## zinc-blende CdSe (space group No. 216)
PBE+D4 results
formation energy: -0.6 eV/atom
experiment: CdSe (α (hexagonal), P63mc): formation enthalpy -136 kJ/mol (298 K)

## hafnium zirconium nitride HfZr2N3 (space group No. 139)
MACE-MPA-0 (machine-learned potential) results
formation energy: -1.8 eV/atom

## ZrRuSi (space group P-62m)
PET-MAD-S 1.6 (machine-learned potential) results
formation energy: -1.0 eV/atom

## barium strontium titanium oxide BaSrTi2O6 (space group No. 123)
RPBE results
remark: doubtful: it includes the strain energy of another functional's geometry
formation energy: -2.9 eV/atom

## titanium sulfide TiS2 (space group No. 164), two-dimensional (2D) nanosheet, 1 layer thick
optB88-vdW results
formation energy: -1.5 eV/atom

## Mg2Sn2SiGeO10 (space group Cm)
DFT (LDA) results
remark: doubtful: it includes the strain energy of another functional's geometry
formation energy: -2.4 eV/atom

## niggliite (PtSn)
PET-OMat-S (machine-learned potential) results
formation energy: -0.6 eV/atom
experiment: formation enthalpy -117.2 kJ/mol (298 K, direct calorimetry)

## strontium titanium tin oxide Sr2TiSnO6 (space group No. 87)
DFT (PBE) results
remark: doubtful: it includes the strain energy of another functional's geometry
formation energy: -2.6 eV/atom

## lanthanum rhodium germanide LaRhGe3 (space group No. 107)
DFT (r2SCAN) results
remark: doubtful: it includes the strain energy of another functional's geometry
formation energy: -0.8 eV/atom

## orthorhombic LaScO3 (space group Pnma)
DFT (PBEsol) results
formation energy: -3.6 eV/atom

## RbMo3Te3 (space group P63/m)
PET-OMAD-S (machine-learned potential) results
formation energy: -0.5 eV/atom

## gallium lutetium oxide GaLu3O6 (space group No. 146)
MACE-MPA-0+D3(BJ) (machine-learned potential) results
formation energy: -3.4 eV/atom

## TaNbW2Se7Te (space group Cm)
MACE-MPA-0 (machine-learned potential) results
remark: doubtful: it includes the strain energy of another functional's geometry
formation energy: -0.6 eV/atom

## hafnium scandium iron antimonide Hf4Sc2FeSb2 (space group No. 38)
DFT (PBE) results
formation energy: -0.4 eV/atom

## rock-salt KCl
SevenNet-l3i5 (machine-learned potential) results
formation energy: -2.0 eV/atom
experiment: formation enthalpy -436.75 kJ/mol (298.15 K)

## ordered Hf0.75Ti0.25O2 (space group No. 121)
WC results
remark: doubtful: it includes the strain energy of another functional's geometry
formation energy: -3.4 eV/atom

## B2 NiAl (space group No. 221)
DFT (r2SCAN) results
remark: doubtful: it includes the strain energy of another functional's geometry
formation energy: -0.7 eV/atom
experiment: formation enthalpy -117.6 kJ/mol (298 K, solid alloy from solid Ni and Al)

## TaNbCS (space group No. 44)
DFT (PBE) results
remark: doubtful: it includes the strain energy of another functional's geometry
formation energy: -0.7 eV/atom

## ordered SnTe1.5Se0.5, two-dimensional (2D) nanosheet
DFT (PBEsol) results
formation energy: -0.1 eV/atom

## ZnIn2Se4 (space group Aem2)
PET-MAD-S 1.6+D3(BJ) (machine-learned potential) results
formation energy: -0.7 eV/atom

## intermetallic RuCoAl2 (space group No. 123)
DFT (LDA) results
remark: doubtful: it includes the strain energy of another functional's geometry
formation energy: -0.7 eV/atom

## lead tin selenide PbSn4Se5 (space group No. 139)
SevenNet-l3i5 (machine-learned potential) results
formation energy: -0.5 eV/atom

## calcium silicide CaSi4 (space group No. 69)
MACE-MPA-0 (machine-learned potential) results
remark: doubtful
formation energy: -0.1 eV/atom

## ScNbC2 (space group R-3m)
DFT (PBEsol) results
formation energy: -0.7 eV/atom

## Y2Al2GeSi (space group No. 12)
rev-vdW-DF2 results
remark: doubtful: it includes the strain energy of another functional's geometry
formation energy: -0.7 eV/atom

## intermetallic Ru2Co3Rh (space group No. 156)
PET-OMat-S (machine-learned potential) results
formation energy: 0.2 eV/atom

## Ge9Sn2Si (space group No. 8)
PET-OMAD-S (machine-learned potential) results
formation energy: 0.0 eV/atom

## Au2P3TeI2 (space group No. 6)
PET-OMat-S (machine-learned potential) results
formation energy: 0.0 eV/atom

## titanium chromium nitride Ti2CrN3 (space group No. 71)
optB86b-vdW results
remark: doubtful: it includes the strain energy of another functional's geometry
formation energy: -1.5 eV/atom

## SnSb2Te4 (space group R-3m), sheet, 1 layer
PET-OMat-S (machine-learned potential) results
remark: doubtful: it includes the strain energy of another functional's geometry
formation energy: -0.2 eV/atom

## TiZrNTe2 (space group No. 160), two-dimensional (2D) nanosheet, 1 layer thick
DFT (LDA) results
remark: doubtful: it includes the strain energy of another functional's geometry
formation energy: -1.2 eV/atom

## orthorhombic WTe2, two-dimensional (2D) nanosheet, 1 layer thick
PET-OMAD-S (machine-learned potential) results
remark: doubtful: it includes the strain energy of another functional's geometry
formation energy: -0.1 eV/atom